1. delafossite copper scandium oxide (R-3m), under 6 GPa pressure: optB88-vdW calculated VBM–CBM gap 0.00 eV; vs observed: CuScO2 (3-layer polytype, R-3m) at ambient pressure: optical gap = 3.88 eV (powder, UV-vis absorption spectra)